Calculated properties

Q: What does DFT-r2SCAN give for Cs<sub>2</sub>Y<sub>2</sub>S<sub>3</sub>Te (P3m1, #156) (-4.5% biaxial strain in the (0001) plane, other dimensions held)?
A: The static permittivity is 11.2.

Q: What does PBE0 give for YGaSe<sub>3</sub> (P3m1, #156)?
A: The calculated smallest direct gap is 1.728 eV.

Task: estimate the DFT-r2SCAN result for trirutile MgTa<sub>2</sub>O<sub>6</sub> (-0.8% uniaxial strain along [110]).
Answer: energy relative to the unstrained cell 0.867 meV/atom and uniaxial stress, positive in tension -3.062 GPa

Task: estimate the DFT-PBEsol result for Sc<sub>2</sub>InAlN<sub>4</sub> (Cmmm, #65).
Answer: calculated band gap 0.86 eV

Task: estimate the optB86b-vdW result for NbMoCN (R3m, #160) (at 10 GPa).
Answer: density of states within about 0.2 eV of the Fermi level 0.426 states/eV per atom and mean Fermi velocity 4.898 10⁵ m/s

Task: estimate the PET-OMat-S (machine-learned potential) result for Hf2Mn2Al3 (P6/mmm) (remark: not the ground state).
Answer: elastic constant C44 71.49 GPa, highest zone-centre vibration of the computed cell 518.1 cm⁻¹, Poisson's ratio (Hill average) 0.229, longitudinal speed of sound in a polycrystal 4.697 km/s, transverse speed of sound in a polycrystal 2.784 km/s and elastic Debye temperature 361.9 K

Task: estimate the HISS result for CrAu<sub>4</sub> (C2/m, #12) (+3% biaxial strain in the (001) plane).
Answer: density of states within about 0.4 eV of the Fermi level 0.257 states/eV per atom, largest spin moment on one atom 4.222 μB, energy relative to the unstrained cell 13.97 meV/atom and mean in-plane stress, positive in tension 4.054 GPa
In experiments on unstrained CrAu4 (Au4X structure, I4/m), the ordered moment is 3.2 μB (for Cr, literature magnetic measurement).

Q: What does DFT (LDA) give for PbAt<sub>2</sub> (Cmc2<sub>1</sub>, #36)?
A: The volume is 41.6 Å³/atom.

Q: What does OFR2 give for Hf<sub>2</sub>PdAg (P4/mmm, #123) (on the lattice of Lu2PdAg)?
A: The density of states within about 0.2 eV of the Fermi level is 1.147 states/eV per atom.

Task: estimate the MN15-L result for Ca<sub>2</sub>O<sub>2</sub>Cl<sub>3</sub> (C2/m, #12) (-3% uniaxial strain along [100], other dimensions held).
Answer: density of states within about 0.2 eV of the Fermi level 0.572 states/eV per atom

Task: estimate the DFT-HSE06 result for Zr<sub>5</sub>VAu<sub>2</sub> (P-4m2, #115) (remark: not the ground state).
Answer: energy of formation -0.34 eV/atom

Q: What does PBEsol0 give for BaLuCuSe<sub>3</sub> (Cmcm, #63)?
A: The volume is 24.4 Å³/atom.

Q: What does DFT-r2SCAN give for γ'-MoC (on the lattice of MoN)?
A: The density of states within about 0.2 eV of the Fermi level is 0.314 states/eV per atom.

Task: estimate the BEEF-vdW result for K<sub>2</sub>CdSiSe<sub>4</sub> (I-42m, #121) (remark: without LO-TO splitting).
Answer: top optical phonon 381 cm-1

Q: What does SevenNet-l3i5 (machine-learned potential) give for Ba2AgCuTe2F2 (No. 115) (P = 3 GPa)?
A: The volume is 23.1 Å³/atom.

Q: What does CHGNet 0.3.0 (machine-learned potential) give for α-Mg (-1.2% uniaxial strain along [11-20])?
A: The energy relative to the unstrained cell is 0.309 meV/atom and the uniaxial stress, positive in tension is -0.335 GPa.